DFT results

Calculations on Lu2Ge2O7 (#12) (lattice parameters set to Lu2Si2O7 values) with r²SCAN (remark: without LO-TO splitting) yield a top zone-centre optical mode of 1043 cm⁻¹.

Calculations on CaSrS4 (#13) with r²SCAN (remark: without LO-TO splitting) yield a top zone-centre optical mode of 465 cm⁻¹.

With MACE-MPA-0 (machine-learned potential), we obtain for La2Ge2S3OCl2 (Pm) (remark: without LO-TO splitting) a top zone-centre optical mode of 392 cm⁻¹.

With DFT-LDA, we obtain for Ag3CrSe4 (#215) (remark: doubtful; without LO-TO splitting) a top zone-centre optical mode of 290 cm⁻¹.

With vdW-DF2, we obtain for AlGaTe2 (#187) (remark: without LO-TO splitting) a top zone-centre optical mode of 402 cm⁻¹.

With GGA-PBEsol, we obtain for Au5Cr (#10) (remark: not the ground state; doubtful: it relaxed to a cell whose proportions differ from the given one's by over 8%; without LO-TO splitting) a top zone-centre optical mode of 188 cm⁻¹.

Calculations on Ag2SrO2 (#141) with GGA-PBEsol (remark: without LO-TO splitting) yield a top zone-centre optical mode of 546 cm⁻¹.

With SevenNet-0 (machine-learned potential), we obtain for HgZn2O3 (#166) (remark: without LO-TO splitting) a top zone-centre optical mode of 632 cm⁻¹.

Calculations on LiHSe (Cc) (+1.6% uniaxial strain along [001], other dimensions held) with GGA-PBEsol (remark: without LO-TO splitting) yield a top zone-centre optical mode of 2226 cm⁻¹.

Calculations on Al2B3N5 (#44) (biaxial ε∥ = +2%, (001) plane) with GGA-PBEsol (remark: without LO-TO splitting) yield a top zone-centre optical mode of 1026 cm⁻¹.

Calculations on SiGe (#4) (-1% [100] uniaxial strain) with GGA-PBEsol (remark: without LO-TO splitting) yield a top zone-centre optical mode of 476 cm⁻¹. Experimentally, Si0.5Ge0.5 (diamond-type random alloy, Fd-3m) has a highest zone-centre phonon of 490 cm⁻¹ (film, 300 K, Raman scattering).

With GGA-PBEsol, we obtain for Zn2HgCdO4 (#160) (remark: without LO-TO splitting) a top zone-centre optical mode of 558 cm⁻¹.

With GGA-PBEsol, we obtain for ZnFeSb (P4/nmm) (remark: without LO-TO splitting) a top zone-centre optical mode of 263 cm⁻¹.

With GGA-PBEsol, we obtain for Pb2SSe (#166) (remark: without LO-TO splitting) a top zone-centre optical mode of 189 cm⁻¹.

With DFT-LDA, we obtain for AgNCO (#11) (remark: without LO-TO splitting) a top zone-centre optical mode of 2278 cm⁻¹. When it is measured, the highest zone-centre phonon is 2152 cm⁻¹ (powder, FT-IR absorption).

With r²SCAN, we obtain for BaCaGeBi (#47) (remark: without LO-TO splitting) a top zone-centre optical mode of 155 cm⁻¹.

With optB88-vdW, we obtain for AuCa3N (#221) (-1.2% [001] uniaxial strain) (remark: without LO-TO splitting) a top zone-centre optical mode of 366 cm⁻¹.

With r²SCAN, we obtain for CdZnPt8Co2 (#139) (pressurized to 5 GPa) (remark: without LO-TO splitting) a top zone-centre optical mode of 253 cm⁻¹.

With r²SCAN, we obtain for Ga4S4TeSe (Imm2) (remark: without LO-TO splitting) a top zone-centre optical mode of 390 cm⁻¹.

With GGA-PBEsol, we obtain for AgSn2 (Fm-3m) (-0.8% biaxial strain in the (111) plane) (remark: without LO-TO splitting) a top zone-centre optical mode of 121 cm⁻¹.

Calculations on BaCaSr4In2O2 (I4/mmm) (+3.38% shear strain between [001] and [100]) with MACE-MPA-0 (machine-learned potential) (remark: without LO-TO splitting) yield a top zone-centre optical mode of 252 cm⁻¹.

Calculations on KHBrI (#6) with r²SCAN (remark: without LO-TO splitting) yield a top zone-centre optical mode of 1687 cm⁻¹.

Calculations on AlGa2InN2As2 (#6) (pressurized to 2 GPa) with r²SCAN (remark: without LO-TO splitting) yield a top zone-centre optical mode of 548 cm⁻¹.

Calculations on AgCdVSO3 (P1) with GGA-PBEsol (remark: without LO-TO splitting) yield a top zone-centre optical mode of 818 cm⁻¹.

With r²SCAN, we obtain for Al3Ga2InSb6 (#156) (pressurized to 4 GPa) (remark: without LO-TO splitting) a top zone-centre optical mode of 352 cm⁻¹.

With r2SCAN+D4, we obtain for rock-salt SrO (uniaxial [111] strain of -2.4%, laterally clamped) (remark: without LO-TO splitting) a top zone-centre optical mode of 232 cm⁻¹. In experiments on unstrained SrO (Fm-3m), the highest zone-centre phonon is 227 cm⁻¹ (infrared dielectric response).

Calculations on Ag2SnF6 (P-31m) with GGA-PBEsol (remark: without LO-TO splitting) yield a top zone-centre optical mode of 528 cm⁻¹.

With HSE, we obtain for W2MoNi (P4/mmm) (remark: without LO-TO splitting) a top zone-centre optical mode of 263 cm⁻¹.

Calculations on Li2GeSe3 (#44) (biaxial ε∥ = +2%, (001) plane) with r²SCAN (remark: without LO-TO splitting) yield a top zone-centre optical mode of 354 cm⁻¹.

With rVV10, we obtain for In4Se5S (#8) (-1.2% [010] uniaxial strain) (remark: without LO-TO splitting) a top zone-centre optical mode of 263 cm⁻¹.

Calculations on Au2CdSiS4 (Pmn21) with GGA-PBEsol (remark: without LO-TO splitting) yield a top zone-centre optical mode of 505 cm⁻¹.

Calculations on GeHgSeTe (#187) with optB88-vdW (remark: without LO-TO splitting) yield a top zone-centre optical mode of 156 cm⁻¹.